Computed values

1. In2AlGaP3As (Cm): DFT (PBEsol) (remark: without LO-TO splitting) highest-frequency Γ mode without LO–TO splitting 397 cm⁻¹
2. Ni4TeS3 (Pm, monoclinic), at the lattice parameters of Be4TeS3: OFR2 calculated bandgap energy 0.0 eV
3. CaAg2In (Fm-3m, cubic), under 1.5 GPa: r2SCAN meta-GGA wavenumber of the lowest-lying optical phonon at the Brillouin zone centre (negative if imaginary) 72.42 cm⁻¹
4. Rb2AuBr (Fm-3m, cubic), at the lattice parameters of Cs2AuBr: PET-MAD-S 1.6 (machine-learned potential) wavenumber of the lowest-lying optical phonon at the Brillouin zone centre (negative if imaginary) 45.83 cm⁻¹
5. PbGeSi (C2/m, monoclinic): r2SCAN meta-GGA (remark: without LO-TO splitting) highest-frequency Γ mode without LO–TO splitting 411 cm⁻¹
6. InAlN2 (R3m, rhombohedral), -1.5% isotropic strain within the (10-10) plane: r2SCAN meta-GGA (10-10) out-of-plane strain 1.169 %
7. InAl2SeS2 (C2/m): PET-OMat-S+D3(BJ) (machine-learned potential) E_form -0.7 eV atom⁻¹
8. Nb8AsP7 (Cmm2, orthorhombic), -0.8% isotropic strain within the (010) plane: DFT (PBEsol) average DOS within approximately ±0.4 eV of the Fermi level 0.246 states/eV per atom, elastic strain energy 2.100 meV per atom, average in-plane normal stress (+ tensile, − compressive) -2.626 GPa
9. Cs2NaCdF6 (Fm-3m, cubic), +2.4% isotropic strain within the (001) plane: MS1 average DOS within approximately ±0.2 eV of the Fermi level 0.884 states/eV per atom, elastic strain energy 3.049 meV per atom, average in-plane normal stress (+ tensile, − compressive) 1.293 GPa
10. Ir3Al5 (P2/m, monoclinic): HSE12s+SOC average DOS within approximately ±0.2 eV of the Fermi level 0.215 states/eV per atom
11. MoTi3Si4 (Pmm2, orthorhombic): DFT (PBEsol) Debye temperature ΘD from the average sound velocity 540.7 K
12. RhPt2Zn (Cmmm, orthorhombic): DFT-LDA S-wave velocity of the polycrystalline material 2.573 km/s, Debye temperature ΘD from the average sound velocity 357.4 K
13. AgInSTe (I212121, orthorhombic): HISS calculated bandgap energy 1.5 eV
14. La2AuSi (Amm2, orthorhombic): N12 E_form -0.7 eV atom⁻¹
15. InAsO4 (Cmcm, orthorhombic): PET-OMAD-S (machine-learned potential) Tr(κL)/3 at 300 K 8.244 W/m-K, average lattice thermal conductivity of the isotopically pure crystal at 300 K 8.251 W/m-K
16. RbCsAg2Au2P2 (C2): HSE06 hybrid DFT calculated bandgap energy 1.5 eV
17. CsRbAgSb (Ama2, orthorhombic): PET-OMAD-S (machine-learned potential) wavenumber of the lowest-lying optical phonon at the Brillouin zone centre (negative if imaginary) 31.71 cm⁻¹
18. NaMgBN2 (I-4m2, tetragonal), uniaxially strained by -2.25% along [001]: DFT-LDA calculated direct band gap 2.730 eV
19. BaAu2GaIn (F222, orthorhombic): r2SCAN+SOC calculated bandgap energy 0.0 eV
20. alpha-cristobalite-like CO2 (P41212, tetragonal): r2SCAN meta-GGA (remark: without LO-TO splitting) highest-frequency Γ mode without LO–TO splitting 1265 cm⁻¹; vs measured: CO2 (alpha-CO2 (cubic), Pa-3): highest zone-centre phonon = 2344 cm⁻¹ (film, 65 K, infrared transmission spectroscopy)
21. Ba2ZnAgN (P4/mmm, tetragonal): WC average DOS within approximately ±0.2 eV of the Fermi level 0.569 states/eV per atom
22. Ni5Ag (Cmmm, orthorhombic): DFT-LDA average DOS within approximately ±0.2 eV of the Fermi level 1.814 states/eV per atom, spin polarization around the Fermi energy -77.27 %, largest on-site spin moment 0.549 μB
23. MgIrZn (I4mm, tetragonal): r2SCAN meta-GGA phonon contribution to the basal-plane electrical resistivity at 300 K 12.61 μΩ cm, phonon contribution to the c-axis resistivity at 300 K 9.141 μΩ cm, electron-phonon interaction constant lambda 0.279, mean free path of electrons at 300 K 15.61 nm
24. HfAlC2 (P4/mmm): PET-MAD-S 1.6 (machine-learned potential) G_VRH 139.4 GPa, isotropic Young's modulus in the Voigt–Reuss–Hill (VRH) scheme 350.2 GPa, single-crystal elastic constant C11 408.2 GPa, single-crystal elastic constant C12 188.1 GPa, single-crystal elastic constant C13 132.2 GPa, single-crystal elastic constant C33 435.5 GPa
25. MgNb2Ni3 (P4/mmm): HISS average volume per atom 14 Å³/atom
26. TaTiB4 (Pmmm, orthorhombic), superlattice, 1/1 stacking: r2SCAN meta-GGA electron-phonon interaction constant lambda 0.326, mean free path of electrons at 300 K 15.86 nm
27. Cd2SePo (I-42d, tetragonal): DFT (PBEsol) E_form -0.4 eV atom⁻¹
28. Ta5Mo (Cmmm, orthorhombic): DFT (PBEsol) average volume per atom 17 Å³/atom
29. InGa2N2As (P3m1, trigonal): HSE06 hybrid DFT single-crystal elastic constant C33 242.7 GPa, single-crystal elastic constant C44 40.57 GPa, Poisson's ratio (Hill) 0.309, estimated Vickers hardness (empirical correlation) 7.614 GPa, vL (polycrystal) 5.466 km/s, S-wave velocity of the polycrystalline material 2.876 km/s
30. HfIn2 (P4/mmm, tetragonal): HSE06 hybrid DFT average DOS within approximately ±0.2 eV of the Fermi level 0.589 states/eV per atom, average Fermi velocity 5.856 10⁵ m/s, G_VRH 26.32 GPa, isotropic Young's modulus in the Voigt–Reuss–Hill (VRH) scheme 70.64 GPa, single-crystal elastic constant C11 116.6 GPa, single-crystal elastic constant C12 28.02 GPa
31. RbScC2S6 (R-3, rhombohedral): HSE06 hybrid DFT calculated bandgap energy 2.0 eV
32. wurtzite AlN (P63mc), +2.25% shear strain between [0001] and [1-100]: MEAM (force field) elastic strain energy 1.134 meV per atom, shearing stress 1.542 GPa